Ba₂Te₆Tl₃U (#12) by r2SCAN+rVV10 -> volume per atom 38.8 Å3/atom
L12 Mg3In (Pm-3m) by r2SCAN meta-GGA -> volume per atom 22.2 Å3/atom
Rb$_{3}$Ac$_{3}$HfO$_{8}$ (R-3m) by r2SCAN meta-GGA -> volume per atom 21.0 Å3/atom
Ni$_{6}$SbTe$_{2}$ (I4mm) by r2SCAN meta-GGA -> volume per atom 15.2 Å3/atom
ordered ZrNiCuGa$_{0.5}$Al$_{0.5}$ (P-4m2) by r2SCAN meta-GGA -> volume per atom 14.4 Å3/atom
SrIrIn3 (Imma) by r2SCAN meta-GGA -> volume per atom 27.3 Å3/atom
AgCuP$_{2}$S$_{6}$ (C2/c) by r2SCAN meta-GGA -> volume per atom 21.1 Å3/atom
YMg6Zr (P4/mmm) by r2SCAN meta-GGA -> volume per atom 23.7 Å3/atom
Tl$_{2}$PuO$_{2}$Cl$_{4}$ (C2/m) by r2SCAN+U -> volume per atom 26.1 Å3/atom
BaMg5Ga2 (Immm) by r2SCAN meta-GGA -> volume per atom 25.0 Å3/atom
Ag$_{14}$InSb (Amm2) by r2SCAN meta-GGA -> volume per atom 18.2 Å3/atom
Rb$_{3}$CdB$_{5}$O$_{10}$ (P2$_{1}$/c) by r2SCAN meta-GGA -> volume per atom 15.1 Å3/atom
Fe$_{3}$Pt$_{4}$Ag (P4/mmm) by r2SCAN meta-GGA -> volume per atom 14.5 Å3/atom
Li$_{3}$TlTiSe$_{4}$ (P-43m) by r2SCAN+rVV10 -> volume per atom 28.0 Å3/atom
TaV5C6 (C2/m) by r2SCAN meta-GGA -> volume per atom 9.3 Å3/atom
HgBeSe$_{2}$ (P-4m2) by r2SCAN meta-GGA -> volume per atom 22.7 Å3/atom
Zr$_{2}$CP (P6$_{3}$/mmc) by r2SCAN meta-GGA -> volume per atom 15.8 Å3/atom
Rb4ZnBi2 (R-3m) by r2SCAN+rVV10 -> volume per atom 48.4 Å3/atom
Sc2HfAl3 (Imma) by r2SCAN meta-GGA -> volume per atom 19.0 Å3/atom
CoPd$_{12}$Sn$_{3}$ (P4/mmm) by r2SCAN meta-GGA -> volume per atom 15.6 Å3/atom
SrN2I2 (C2/m) by r2SCAN+rVV10 -> volume per atom 37.7 Å3/atom
La$_{4}$GeSe$_{2}$S (Imma) by r2SCAN+rVV10 -> volume per atom 28.2 Å3/atom
HfCoGe (Pnma) by r2SCAN meta-GGA -> volume per atom 15.1 Å3/atom
NbPt$_{9}$Cu$_{2}$ (P4/mmm) by r2SCAN meta-GGA -> volume per atom 14.8 Å3/atom
Ti3OCl7 (Cm) by r2SCAN+U+rVV10 -> volume per atom 21.8 Å3/atom
Tl$_{5}$CoCl$_{8}$ (I-4m2) by r2SCAN+U+rVV10 -> volume per atom 33.9 Å3/atom
Ag$_{3}$AsSe$_{3}$ (R3c) by r2SCAN meta-GGA -> volume per atom 24.0 Å3/atom [lab value: volume = 23.06 Å³/atom (diffraction)]
Sr$_{3}$(SeO$_{3}$)$_{2}$Cl$_{2}$ (C2) by r2SCAN meta-GGA -> volume per atom 18.8 Å3/atom
MnFeAlSi (I-4m2) by r2SCAN meta-GGA -> volume per atom 12.3 Å3/atom
CaSc$_{2}$Au$_{4}$Al (R-3m) by r2SCAN meta-GGA -> volume per atom 19.7 Å3/atom
BaTm6Ge7O24 (P21/m) by r2SCAN meta-GGA -> volume per atom 13.8 Å3/atom [lab value: volume = 13.91 Å³/atom (298 K, diffraction)]
Ca$_{6}$Ni$_{2}$Bi (Immm) by r2SCAN meta-GGA -> volume per atom 28.7 Å3/atom